Calculations on WPt2Co (Cmcm, No. 63) with v2-sregTM yield a net magnetic moment μ of 0.17 μ_B/atom.
Calculations on VRuCoGa (F-43m, No. 216) with AM05 yield a net magnetic moment μ of 0.24 μ_B/atom. In the lab, VRuCoGa (alloy, Pm-3m) shows a saturation moment per atom of 0.21 μB (5 K, VSM magnetisation isotherm up to 40 kOe).
With rVV10, we obtain for VPd3 (P63/mmc, No. 194) ((0001) biaxial strain, ε = +0.75%) a net magnetic moment μ of 0.28 μ_B/atom.
With PBEsol, we obtain for Fe4Co4N (I4/mmm, No. 139) (+3.6% [110]/[001] shear strain) a net magnetic moment μ of 1.74 μ_B/atom.
Calculations on CoCu4In (F-43m, No. 216) ((001) biaxial strain, ε = +0.8%) with PBEsol yield a net magnetic moment μ of 0.18 μ_B/atom.
With PBEsol, we obtain for Ag2ReCl6 (silver hexachlororhenate) (Fm-3m, No. 225) a net magnetic moment μ of 0.33 μ_B/atom.
With LDA, we obtain for NaCl-type neptunium nitride a net magnetic moment μ of 1.28 μ_B/atom. Experimentally, it has a saturation moment per atom of 0.7 μB (NaCl type, extrapolated to 0 K).
Calculations on CuAs2O4 (P42/mbc) with r²SCAN+D3(BJ) yield a net magnetic moment μ of 0.14 μ_B/atom. When CuAs2O4 (P42/mbc) is measured, the net moment is 0.15 μB/atom (at 1.85 K, by SQUID magnetometry, on randomly oriented crystals).
Calculations on MnSi6 (Cmcm) (on the lattice of MnAl6) with TM yield a net magnetic moment μ of 0.27 μ_B/atom.
With r²SCAN, we obtain for MnPt2Ni3 (Pmmm) (at 4 GPa) a net magnetic moment μ of 1.09 μ_B/atom.
Calculations on Mn3Sn (Fm-3m, No. 225) with HSE12 (remark: not the ground state) yield a net magnetic moment μ of 3.03 μ_B/atom.
With r²SCAN+rVV10, we obtain for CrBO4 (I-4, No. 82) a net magnetic moment μ of 0.17 μ_B/atom.